With r²SCAN+U, we obtain for BaFeO$_{2}$ in C2/c a density of 5.63 g/cm³ and an energy above competing phases of 66 meV/atom.
With r²SCAN, we obtain for ScCoSi2 in Cmcm a density of 4.85 g/cm³, a cohesive energy of 5.21 eV/atom and a states at Fermi level of 0.235 per eV per atom.
In the lab, GaPO4 (C2221) shows a density of 3.26 g/cm³ (orthorhombic (pseudotetragonal), metastable modification, X-ray density). In the lab, GaPO4 (P3121) shows a band gap of 7.1 eV. Calculations on GaPO$_{4}$ (gallium phosphate) in C222$_{1}$ with HSE yield a computed least direct gap of 6.61 eV, a density of 3.07 g/cm³ and an energy above competing phases of -85 meV/atom.
With r²SCAN+rVV10, we obtain for CaIn$_{2}$Bi$_{2}$ in P6$_{3}$/mmc a density of 6.77 g/cm³, an energy above competing phases of 2 meV/atom, a cohesive energy of 2.94 eV/atom and a states at Fermi level of 0.05 per eV per atom.
With GGA-PBE, we obtain for SmPtSn in P$\bar{6}$2m a density of 11.27 g/cm³, an energy above competing phases of -146 meV/atom and a states at Fermi level of 0.33 per eV per atom.
With r²SCAN+rVV10, we obtain for RbTaTe$_{3}$ in P6$_{3}$/mmc (element: Te) a field gradient Vzz at Te of 13.21 10²¹ V/m² and an asymmetry η of the gradient at Te of 1.
Calculations on Pb2HgO2Cl2 in C2/m with r²SCAN+rVV10 yield a volume of 22 Å³/atom.
With GGA-PBE, we obtain for V$_{5}$W$_{7}$Os$_{4}$ in P2 a net magnetic moment of 0.0 μB/atom.
With r²SCAN+rVV10, we obtain for FeCrO2(OH)2 in Pm a volume of 8 Å³/atom.
Calculations on NbBe4Al in Cmmm with r²SCAN yield a net magnetic moment of 0.0 μB/atom.
Calculations on ZrTaN$_{3}$ in Pnma (gap: HSE06, wavelength: 589, thickness: 500) with r²SCAN yield a computed Kane energy of the transition across the least direct gap of 0.51 eV.
With r²SCAN, we obtain for CaRhGe in Pnma a formation energy of -0.8 eV/atom.
Calculations on Rb$_{2}$InCrCl$_{6}$ in Fm$\bar{3}$m with r²SCAN+U+rVV10 yield a computed band gap of 0.8 eV.
With GGA-PBE, we obtain for Sc$_{2}$Ir$_{5}$BeB$_{2}$ in P4/mbm a volume of 13 Å³/atom.
Calculations on KBaP in F-43m with r²SCAN yield a density of 3.09 g/cm³, an energy above competing phases of 15 meV/atom and a cohesive energy of 2.97 eV/atom.
With r²SCAN, we obtain for ReO3-type iron(III) fluoride in Pm$\bar{3}$m a net magnetic moment of 0.0 μB/atom.
With r²SCAN+rVV10, we obtain for Tl2BrCl in P21/m a volume of 33 Å³/atom.
With r²SCAN, we obtain for NiTi$_{4}$S$_{8}$ in F$\bar{4}$3m a formation energy of -1.4 eV/atom.
Calculations on Rb2NaFe3O6 in I212121 with r²SCAN yield a formation energy of -1.7 eV/atom.
With GGA-PBE, we obtain for double perovskite NaLa$_{2}$OsO$_{6}$ a formation energy of -2.4 eV/atom.
With PBEsol+DMFT at 600 K with a fixed double counting, paramagnetic, we obtain for Heusler Fe$_{2}$CrSi (double counting: fixed, kelvin: 600) a paramagnet's gap by DMFT of 0.0 eV, a mass enhancement by DMFT of 2.6, an electronic heat capacity coefficient γ by DMFT, per formula unit of 68.9 mJ/(mol K²), a lasting local moment by DMFT of 1.6 μB and an instantaneous local moment by DMFT of 2.40 μB.
With r²SCAN, we obtain for Rb2NaNiO3 in Amm2 a formation energy of -1.2 eV/atom.
With r²SCAN, we obtain for Zr3TaC2N2 in R-3m a formation energy of -1.4 eV/atom.
Calculations on SrHg(CO$_{3}$)$_{2}$ in P2$_{1}$/c with r²SCAN yield a formation energy of -1.7 eV/atom.